{"formula": "HfTaSe2Te2", "sg": "Cm", "case": "sheet, 1 layer", "xc": "HSE06+D3(BJ)", "density of states within about 0.2 eV of the Fermi energy [states/eV per atom]": 0.362}
{"formula": "AgSeO₃", "sg": "P-1", "case": "2D sheet, 1-layer slab", "xc": "HSE12s", "remark": "doubtful: this k-mesh is coarse for a metal", "electron affinity χ [eV]": 6.40}
{"formula": "SrPt₂Zn₃", "sg": "P6/mmm", "case": "neutral O at an interstitial site (Oᵢ), 36-atom simulation cell", "xc": "DFT (r2SCAN)", "largest host-atom relaxation distance [Å]": 0.135}
{"formula": "Zr₂TiMo₃N₆", "sg": "P312", "case": "neutral Mo monovacancy (VMo) (site 1 of 3), 36-atom simulation cell", "xc": "DFT-PBEsol", "density of states within about 0.4 eV of the Fermi energy [states/eV per atom]": 0.320}
{"formula": "InSiTe₃", "case": "neutral In-on-Si antisite (InSi) in a sheet, 30-atom simulation cell", "xc": "vdW-DF3-opt2", "calculated widest gap in the density of states around EF [eV]": 0.867, "calculated electronic gap between occupied and empty levels [eV]": 0.000}
{"formula": "CoSn4", "sg": "I41/acd", "case": "(001) surface, 5.8 Å film", "xc": "DFT-PBEsol", "electron work function [eV]": 4.14}
{"formula": "RbMg₄Sb₃", "sg": "R-3m", "xc": "DSH", "calculated widest gap in the density of states around EF [eV]": 1.573, "calculated electronic gap between occupied and empty levels [eV]": 1.573}
{"formula": "PtPd₈As₂", "sg": "C2/m", "xc": "DFT-PBEsol", "θD from elastic constants [K]": 236.0}
{"formula": "Ag5Cu2Al7", "sg": "P-6m2", "case": "Si substituting for Al (site 1 of 4), 14.3% Si", "xc": "optPBE-vdW", "remark": "doubtful: the cells may differ in a second way, such as a distortion that only some of them made, so their differences needn't come from the stated change", "density of states within about 0.4 eV of the Fermi energy [states/eV per atom]": 0.276}
{"formula": "Ta6GaSb", "sg": "Pm-3", "case": "neutral Ga vacancy, 32-atom cell", "xc": "DFT (r2SCAN)", "mean outward relaxation of the nearest neighbours around the defect [Å]": 0.010, "largest host-atom relaxation distance [Å]": 0.011}
{"formula": "Ta2Nb2CrN5", "sg": "I4mm", "xc": "hybrid DFT (HSE06)", "remark": "not the ground state", "maximum site-projected spin moment [Bohr magnetons]": 2.727}
{"formula": "HfTiN", "sg": "C2/m", "case": "neutral interstitial Hf (Hfᵢ), 36-atom simulation cell", "xc": "DFT (r2SCAN)", "largest host-atom relaxation distance [Å]": 0.271}
{"formula": "Sc4RuAg3", "sg": "P4/mmm", "case": "neutral Ag vacancy (next to 5 Ag, 1 Ru and 8 Sc), 32-atom cell", "xc": "hybrid DFT (HSE06)", "density of states within about 0.4 eV of the Fermi energy [states/eV per atom]": 0.570}
{"formula": "Na2H6N4C4O5F", "sg": "Cm", "case": "close pair", "xc": "DFT-PBEsol", "remark": "doubtful: the reference from which the result counts may be unsound", "defect–defect interaction energy (negative if attractive) [eV]": -1.509}
{"formula": "Ag8In", "sg": "I4/mmm", "case": "(001) surface, 4.1 Å film", "xc": "hybrid DFT (HSE06)", "remark": "doubtful", "density of states within about 0.2 eV of the Fermi energy [states/eV per atom]": 0.287}
{"formula": "Sc₂V₂O₇", "sg": "C2/m", "xc": "r2SCAN+SOC", "total magnetic moment per atom [μB per atom]": 0.18}
{"formula": "Au₄InBi", "sg": "Cmcm", "case": "Pb on the In site (PbIn), 25% Pb-doped", "xc": "hybrid DFT (HSE06)", "remark": "doubtful", "density of states within about 0.4 eV of the Fermi energy [states/eV per atom]": 0.273}
{"formula": "Ba₅P₄", "sg": "Cmce", "xc": "hybrid DFT (HSE06)", "cell volume per atom [Å³/atom]": 32.7, "measured": "Ba5P4 (Pnma): volume 32.10 Å³/atom (diffraction)"}
{"formula": "WRuNiSi₃(11-20)", "sg": "R3m", "case": "t_film = 3.9 Å", "xc": "r2SCAN+rVV10", "calculated VBM–CBM gap [eV]": 0.00}
{"formula": "YSc₅InN₇", "sg": "Cm", "case": "neutral N monovacancy (VN) (site 7 of 7), supercell size: 28 atoms, reference: pure elements", "xc": "r2SCAN+D3(BJ)-ATM", "defect formation energy [eV]": 4.31}
{"formula": "V₅W₁₁", "sg": "P4/mmm", "case": "neutral vanadium monovacancy (v_V) (site 1 of 3), 32-atom simulation cell", "xc": "hybrid DFT (HSE06)", "density of states within about 0.4 eV of the Fermi energy [states/eV per atom]": 0.476}
{"formula": "AuInTe₂", "sg": "Pccm", "case": "2D sheet, N = 2 layers", "xc": "r2SCAN+rVV10", "calculated VBM–CBM gap [eV]": 1.25}
{"formula": "ZnCr2SnO6", "sg": "R3", "case": "neutral Cr vacancy (site 2 of 2), 40-atom cell, from the pure elements", "xc": "DFT-PBEsol", "defect formation energy [eV]": 3.99}
{"formula": "ordered CaSe₀.₈Te₀.₂(001)", "sg": "I4/m", "case": "t_film = 6.0 Å", "xc": "DFT-PBEsol", "γ_surf [J m-2]": 0.38}
{"formula": "Cu₄Ni", "sg": "I4/m", "xc": "hybrid DFT (HSE06)", "heat of formation [eV per atom]": 0.05}
{"formula": "Ga2AlPAs2", "sg": "Imm2", "xc": "DFT-PBEsol", "remark": "without LO-TO splitting", "top zone-centre optical mode [cm^-1]": 415}
{"formula": "Ag3TeSe3Br", "sg": "R3m", "case": "Bi substituting for Se, 1 in 12", "xc": "rev-vdW-DF2", "total magnetic moment per cell [Bohr magnetons]": 1, "maximum site-projected spin moment [Bohr magnetons]": 0.300}
{"formula": "Ag₄Si₂SeSTe₄", "sg": "Cm", "xc": "hybrid DFT (HSE06)", "heat of formation [eV per atom]": -0.22}
{"formula": "ScCu2Si", "sg": "Cmcm", "case": "(001) surface, 6.3 Å film", "xc": "BEEF-vdW", "electron work function [eV]": 4.11}
{"formula": "TiSiC₂", "sg": "P-4m2", "case": "B on the C site (BC), 1 of 16 replaced", "xc": "DFT (LDA)", "total magnetic moment per cell [Bohr magnetons]": 1, "maximum site-projected spin moment [Bohr magnetons]": 0.484}
{"formula": "HfCoNiIn(110)", "sg": "F-43m", "case": "t_film = 4.4 Å", "xc": "PET-OMat-S (machine-learned potential)", "γ_surf [J m-2]": 1.43}
{"formula": "Mg2Y3CrS8", "sg": "R-3m", "case": "neutral S vacancy (next to 1 Mg and 3 Y), 28-atom cell, from the pure elements", "xc": "r2SCAN+rVV10", "defect formation energy [eV]": 4.76}